DFT results

HSE06 hybrid DFT gives Pb3SeTe2 (Immm) a V/N of 32.8 Å^3/atom.
MACE-MPA-0 (machine-learned potential) gives HfSnO4 (C2/c) ((100) in-plane biaxial strain of +1.5%) a V/N of 11.9 Å^3/atom.
PET-OMat-S (machine-learned potential) gives ordered K0.5Na0.5BaBr3 (R3) ((0001) in-plane biaxial strain of +0.75%) a V/N of 41.5 Å^3/atom.
PET-OMat-S (machine-learned potential) gives 4H-zinc sulfide (under 5 GPa) a V/N of 19.0 Å^3/atom. Experimentally, ZnS (4-layer polytype, P63mc) at ambient pressure has a volume of 19.81 Å³/atom (diffraction).
r2SCAN meta-GGA predicts that B2NP (Pmc2_1) ((100) in-plane biaxial strain of -1.2%) has a V/N of 8.5 Å^3/atom.
r2SCAN+D3(BJ)-ATM predicts that Au2CuSn (R3m) ((10-10) in-plane biaxial strain of -1.5%) has a V/N of 18.7 Å^3/atom.
r2SCAN meta-GGA gives Cd3Zn4Te7 (R3m) a V/N of 31.4 Å^3/atom.
r2SCAN meta-GGA predicts that SrAg5Cd (I-4m2) has a V/N of 20.9 Å^3/atom.
PET-OMat-S (machine-learned potential) gives Ti3NbAl2C2 (P3m1) a V/N of 14.2 Å^3/atom.
mBEEF gives molybdenum mononitride (P6_3/mmc) a V/N of 9.9 Å^3/atom. As measured, MoN (P63mc) has a volume of 10.01 Å³/atom (diffraction).
HSE06 hybrid DFT predicts that NbW2C (Cmcm) has a V/N of 13.3 Å^3/atom.
HSE12s gives ScZr4Zn (Cmmm) a V/N of 22.2 Å^3/atom.